DFT results

Mg2SnO4 (C2/m) by MACE-MPA-0 (machine-learned potential) => volume 11.9 Å³/atom
Rh2Pt4In7Sn (Pm), uniaxial strain ∥ [100]: +1.6% by DFT-PBEsol => volume 20.5 Å³/atom
Ru3Al2B2 (Cmmm) by DFT-HSE06 => volume 11.0 Å³/atom
PdRu6Sn4 (P3m1), at 3 GPa by vdW-DF2 (remark: doubtful) => volume 18.4 Å³/atom
Nb5Ta4Co (P4/mmm) by DFT-PBEsol => volume 16.8 Å³/atom
BaGaO3 (Pm-3m) by DFT (LDA) => volume 12.3 Å³/atom
TaNb2Co2Al7 (Cm) by PET-OMat-S (machine-learned potential) => volume 15.2 Å³/atom
UAuSb2 (P4/nmm), +2% equibiaxial strain in (001) by SevenNet-0 (machine-learned potential) => volume 24.2 Å³/atom
V4WCr3N4 (Amm2) by MACE-MPA-0 (machine-learned potential) => volume 10.2 Å³/atom
Y3Rh2Pt (P4/mmm) by r²SCAN+SOC => volume 20.3 Å³/atom
Ti4FeRh (P4/mmm) by DFT-PBEsol => volume 14.2 Å³/atom
ordered Rh5Sn0.5Ge2.5 (Pm) by DFT-r2SCAN => volume 14.4 Å³/atom
Pb3MgHg2Te6 (Cmmm) by DFT-r2SCAN => volume 31.5 Å³/atom
hexaiodobenzene (C6I6), -0.75% equibiaxial strain in (001) by HSE06+D3 => volume 26.7 Å³/atom; vs measured: unstrained C6I6 (P21/c): volume 25.07 Å³/atom (100 K, diffraction)
Ba2ScBiHf2O9 (Cmmm) by DFT-HSE06 => volume 14.0 Å³/atom
Pt2Pd3Si4 (P3m1), at 2.5 GPa by DFT-PBEsol => volume 15.6 Å³/atom
FeB4 (Pnnm), -3% biaxial strain in the (001) plane by PET-OMat-S (machine-learned potential) => volume 6.8 Å³/atom; vs measured: unstrained FeB4 (Pnnm): volume 7.28 Å³/atom (diffraction)
MgLa3Ru (Pm-3m), -0.5% equibiaxial strain in (001) by AM05 => volume 32.8 Å³/atom
Hf2NiAl3 (R-3m) by DFT (LDA) => volume 15.4 Å³/atom
C6N4 (P21/c), +1.6% equibiaxial strain in (010) by rev-vdW-DF2 => volume 15.3 Å³/atom
HfSe3 (P21/m), -2% equibiaxial strain in (001) by r²SCAN+D3(BJ) => volume 22.7 Å³/atom
Ca2FeRh3 (R-3m) by SevenNet-0 (machine-learned potential) (remark: not the ground state) => volume 17.7 Å³/atom
V5Pt (C2/m) by PET-OMat-S (machine-learned potential) => volume 13.7 Å³/atom
Be2Hf (P6/mmm) by DFT-PBEsol => volume 12.8 Å³/atom